hexagonal NdCo4C (P6/mmm) by PBE → unit-cell parameter a 5.084 Å, c-axis lattice parameter 6.693 Å
Zr5C2N3 (R-3m) by PBEsol (remark: doubtful: it includes the strain energy of another functional's geometry) → ΔE$_f$ -1.7 eV per atom
hexagonal Ni2In (P63/mmc), at 2 GPa by r²SCAN → near-Fermi-level density of states (DOS, window half-width ≈ 0.2 eV) 0.642 states/eV per atom
niobium monophosphide (#187) by optB88-vdW → near-Fermi-level density of states (DOS, window half-width ≈ 0.2 eV) 0.311 states/eV per atom
In2AlAs3 (Cc), on the lattice of In2AlP3 by RPBE → calculated energy gap 1.1 eV
Bi$_4$Au$_4$Hf$_2$SrBa (#160) by PBEsol → near-Fermi-level density of states (DOS, window half-width ≈ 0.4 eV) 0.490 states/eV per atom
NaO (P42/mmc) by PBEsol → calculated energy gap 0.0 eV
NbZr$_5$N$_6$ (#164) by TPSS → near-Fermi-level density of states (DOS, window half-width ≈ 0.4 eV) 0.350 states/eV per atom
Mo$_2$TiNbSi$_8$ (#6) by PET-OMAD-S (machine-learned potential) → shear modulus (VRH average) 86.14 GPa, E$_{VRH}$ 219.4 GPa, Poisson's ratio (Voigt–Reuss–Hill average) 0.274, isotropic aggregate V$_P$ 7.054 km/s, shear sound speed (polycrystalline) 3.937 km/s, Debye temperature Θ$_D$ from the average sound velocity 543.0 K
Ir3Ge7-type trimolybdenum heptaantimonide by PBEsol → near-Fermi-level density of states (DOS, window half-width ≈ 0.4 eV) 0.840 states/eV per atom
Ge$_2$HfSiO$_6$ (#107), pressurized to 6 GPa by PBEsol → directionally averaged hole effective mass (harmonic mean) 0.604 m_0
RuFe$_2$Mn$_3$As$_3$ (#38), uniaxial strain ∥ [100]: +0.8% by PBE → V/N 14 Å^3/atom
Co$_2$NiNb (#123) by PBEsol → wavenumber of the lowest-lying optical phonon at the Brillouin zone centre (negative if imaginary) 178.4 cm⁻¹
BaNa$_4$N$_2$ (#141), pressurized to 2 GPa by PBE → unit-cell parameter a 4.500 Å, c-axis lattice parameter 29.27 Å, calculated density 2.884 g/cm3, average nearest-neighbor distance 2.418 Å, shortest Na–X distance (X in the first shell) 2.251 Å, longest Na bond length in the first coordination shell 2.600 Å
bismuth monotelluride (#225) by PBEsol → V/N 33 Å^3/atom; vs experiment: volume 33.85 Å³/atom (diffraction)
rock-salt scandium monoselenide by r²SCAN → ΔE$_f$ -1.8 eV per atom
Sn$_2$PtFe$_9$ (#65) by PBEsol → near-Fermi-level density of states (DOS, window half-width ≈ 0.4 eV) 0.912 states/eV per atom, DOS spin polarization near E$_F$ -35.26 %, highest spin magnetic moment among all atomic sites 2.350 Bohr magnetons
NbTaAl$_2$O$_8$ (#8), uniaxial strain ∥ [100]: +2% by PBEsol → V/N 12 Å^3/atom
In3Al2P5 (I-4m2) by AM05 → effective mass of electrons 0.17 m_0
NiReSb (#216) by rSCAN → V/N 17 Å^3/atom
ScInGa2O6 (R3), -3.6% uniaxial strain along [1-100] by MACE-MPA-0 (machine-learned potential) → strain energy per atom 9.580 meV atom⁻¹, uniaxial normal stress (compression negative) -7.625 GPa
NiPtGe$_2$ (#26), [001] axis strained by -3%, remaining dimensions unchanged by PBEsol → calculated energy gap 0.0 eV
WAlN2 (P3m1) by PET-MAD-S 1.6 (machine-learned potential) → V/N 9 Å^3/atom
TiSiC$_2$ (#156) by PET-OMat-S (machine-learned potential) → ΔE$_f$ -0.1 eV per atom
Zn$_3$BeS$_4$ (#156) by PBEsol → directionally averaged hole effective mass (harmonic mean) 0.486 m_0, shear modulus (VRH average) 37.64 GPa, E$_{VRH}$ 97.91 GPa, stiffness matrix element C11 130.8 GPa, stiffness matrix element C12 58.87 GPa
Zn$_5$CdSTe$_5$ (#156) by HSEsol → calculated direct band gap 0.999 eV
Hf$_2$GeNbO$_8$ (#25) by PBE (remark: doubtful) → near-Fermi-level density of states (DOS, window half-width ≈ 0.4 eV) 0.201 states/eV per atom
AlIn2Ga3As6 (Cm) by PBEsol → unit-cell parameter a 7.103 Å, b-axis length 12.30 Å, c-axis lattice parameter 7.119 Å, calculated density 5.180 g/cm3, average nearest-neighbor distance 2.476 Å, β angle of the conventional unit cell 109.4 degrees
cubic strontium tin oxide (#221), pressurized to 5 GPa by PBE (remark: without LO-TO splitting) → top zone-centre optical mode 699 cm⁻¹
GaB$_2$Al$_3$Sb$_6$ (#157) by PET-OMat-S (machine-learned potential) → wavenumber of the lowest-lying optical phonon at the Brillouin zone centre (negative if imaginary) 51.58 cm⁻¹
ordered Mg$_{0.25}$Zn$_{0.75}$O (#156), uniaxial strain ∥ [0001]: -1% by PBE → strain energy per atom 0.544 meV atom⁻¹, uniaxial normal stress (compression negative) -1.271 GPa
PbSiCSn (#156), pressurized to 1.5 GPa by rev-vdW-DF2 → unit-cell parameter a 3.332 Å, c-axis lattice parameter 26.12 Å, calculated density 7.259 g/cm3, average nearest-neighbor distance 2.325 Å, shortest Sn–X distance (X in the first shell) 2.128 Å, longest Sn bond length in the first coordination shell 3.596 Å